Computed values

monoclinic GeBiTe2Se [C2, #5] was studied in rVV10, where its lowest optical phonon at the zone centre (negative if imaginary) equals 18.97 cm⁻¹. tetragonal CaMg3Sc2Ag6 [I4mm, #107] was studied in DFT (r2SCAN), where its volume equals 19.9 Å³/atom. Within r2SCAN+SOC, Na2YBiSe4 [P2/m] is found to have an energy of formation of -1.38 eV/atom. Within MACE-MPA-0 (machine-learned potential), hexagonal La2Co2I [P-6m2, #187] is found to have a bulk modulus of 47 GPa. Within HSE06+BSE, Mg3MoO6 [R3] is found to have a binding energy of the lowest direct exciton of 1.500 eV and an energy of the lowest bright exciton of 2.898 eV. Within hybrid DFT (HSE06), monoclinic CdZn5SSe5 [Cm, #8] is found to have a computed band gap of 2.24 eV. As measured, RbNaS (P4/nmm) has a volume of 27.78 Å³/atom (diffraction). Within r2SCAN+D3(BJ)-ATM, RbNaS [P4/nmm] is found to have a volume of 27.2 Å³/atom. tetragonal Ag2CaO4 [I4_1/a, #88] was studied in PET-OMat-S+D3(BJ) (machine-learned potential), where its volume equals 12.7 Å³/atom. As measured, BP (F-43m) has a smallest direct gap of 4.25 eV (film, photo- and electroreflectance). Within evGW@r2SCAN, wurtzite BP (+1% uniaxial strain along [11-20]) is found to have a computed smallest direct gap of 3.745 eV. tetragonal La2N [P4/mmm, #123] was studied in DFT (r2SCAN), where its resistivity from phonons at 300 K (in the basal plane) equals 50.13 μΩ cm, its resistivity from phonons at 300 K (along c) equals 75.32 μΩ cm, its electron-phonon coupling constant λ equals 1.119 and its electrons' mean free path at 300 K equals 2.256 nm. Hf2Se4Br3Cl [P1] was studied in HSE06+D3(BJ), where its computed band gap equals 2.25 eV. Within PET-OMAD-S (machine-learned potential), ZnHgTi2O6 [R3] (+2.4% uniaxial strain along [0001], other dimensions held) is found to have an energy relative to the unstrained cell of 3.754 meV/atom and a uniaxial stress, positive in tension of 4.470 GPa.